Simulation summary

IO2F (space group #9) (+3% biaxial (010) strain at constant perpendicular cell length) was studied in rVV10, where its mean nearest-neighbor separation equals 1.877 Å, its shortest O–X distance (X in the first shell) equals 1.790 Å and its longest O–neighbour distance in the first coordination sphere equals 1.879 Å.

Ba2H2O2ClBr (space group #156) was studied in OFR2, where its volume equals 21.9 Å³/atom.

Within PBEsol+DMFT, Cs2KPdCl5F (space group #8) (in the Rb2KPdCl5F lattice) is found to have a highest long-lived on-site d-electron moment in the paramagnetic (PM) phase of 0.678 Bohr magnetons and a max. instantaneous d moment of 1.155 Bohr magnetons.

gamma′-Ni3Al (space group #221) (-1% strain applied along the [001] axis) was studied in vdW-DF2 (remark: without LO-TO splitting), where its top zone-centre optical mode equals 289 1/cm.

In3BN2As2 (space group #8) was studied in r²SCAN (remark: without LO-TO splitting), where its top zone-centre optical mode equals 862 1/cm.

Within vdW-DF3-opt1, intermetallic NbIr2Al (space group #225) is found to have a minimum optical phonon frequency ω_min at the Γ point (imaginary modes negative) of -110.3 1/cm.

A15 Mo3Sn (+1.6% (110) biaxial strain) was studied in r²SCAN, where its electronic density of states near the Fermi level (within about 0.2 eV) equals 0.578 states/eV per atom, its energy relative to the unstrained structure equals 10.17 meV atom⁻¹ and its mean in-plane normal stress in the tension-positive convention equals 6.030 GPa.

In6PSb5 (space group #156) was studied in GGA-PBEsol, where its single-crystal elastic constant C44 equals 17.19 GPa, its Poisson's ratio from the Hill-averaged bulk and shear moduli equals 0.299, its Vickers hardness predicted by an empirical model equals 3.125 GPa, its v_L (polycrystal) equals 3.601 km s⁻¹, its polycrystalline transverse sound velocity equals 1.928 km s⁻¹ and its θ_D^el equals 199.8 K.

Within GGA-PBEsol, 15R-SiC (+1.6% strain applied along the [11-20] axis) is found to have a volume of 10.4 Å³/atom. In experiments on unstrained SiC (P3m1), the volume is 10.34 Å³/atom (diffraction).

K4IBrCl2F4 (space group #38) (-4.5% biaxial (001) strain at constant perpendicular cell length) was studied in GGA-PBEsol, where its theoretical electronic band gap equals 1.70 eV.

Within GGA-PBEsol, HfNb2C3 (hafnium niobium carbide) (space group #164) is found to have a bulk resistivity at room temperature of 21.7 μΩ cm.

intermetallic ScNbRuFe (space group #216) was studied in HSE, where its volume equals 15.1 Å³/atom.

Within GGA-PBEsol, In3AlAs2Sb2 (space group P3m1) is found to have a single-crystal elastic constant C44 of 19.07 GPa, a Poisson's ratio from the Hill-averaged bulk and shear moduli of 0.302, a Vickers hardness predicted by an empirical model of 3.452 GPa, a v_L (polycrystal) of 3.894 km s⁻¹, a polycrystalline transverse sound velocity of 2.074 km s⁻¹ and a θ_D^el of 222.3 K.

Within GGA-PBEsol, Sr6ZrO8 (space group Fm-3m) (+1.5% uniaxial strain along [111]) is found to have a theoretical minimum vertical band gap of 3.763 eV.

Within r2SCAN+D3(BJ), SnWS4 (space group R3m) is found to have a ΔH_f of -0.53 eV per atom.

SnPbSSe (space group #8) was studied in r²SCAN (remark: doubtful: the cells may differ in a second way, such as a distortion that only some of them made, so their differences needn't come from the stated change), where its maximum phonon frequency at Γ (simulation cell) equals 207.8 1/cm.

HfSSe (space group #12) was studied in r2SCAN+rVV10 (remark: without LO-TO splitting), where its top zone-centre optical mode equals 314 1/cm.

IrPdNi2Si2 (iridium palladium nickel silicide) (space group #99) was studied in SevenNet-l3i5 (machine-learned potential), where its volume equals 12.7 Å³/atom.

InGaS2 (indium gallium sulfide) (space group #140) was studied in PET-OMat-S (machine-learned potential), where its volume equals 24.1 Å³/atom.

Within GGA-PBEsol, HgSc2SeTe3 (space group #1) (remark: without LO-TO splitting) is found to have a top zone-centre optical mode of 274 1/cm.

Within SevenNet-0 (machine-learned potential), Ru3Sb (ruthenium antimonide) (space group #194) is found to have an arithmetic mean of the Voigt and Reuss shear moduli of 31.38 GPa, a Young's modulus E in the Hill approximation of 89.63 GPa, a single-crystal elastic constant C11 of 269.6 GPa, a single-crystal elastic constant C12 of 176.1 GPa, a single-crystal elastic constant C13 of 180.5 GPa and a single-crystal elastic constant C33 of 260.2 GPa.

Within HSE06+BSE, SrGa2O4 (strontium gallium oxide) (space group #227) is found to have a n at 589 nm including e–h interaction of 2.048.

CaGeN (space group #129) (+1% strain applied along the [001] axis) was studied in HISS, where its electronic density of states near the Fermi level (within about 0.2 eV) equals 0.139 states/eV per atom, its energy relative to the unstrained structure equals 1.348 meV atom⁻¹ and its uniaxial stress (tension positive) equals 2.722 GPa.

Within r²SCAN, C3Ge2Si (space group #44) is found to have a ΔH_f of 0.47 eV per atom.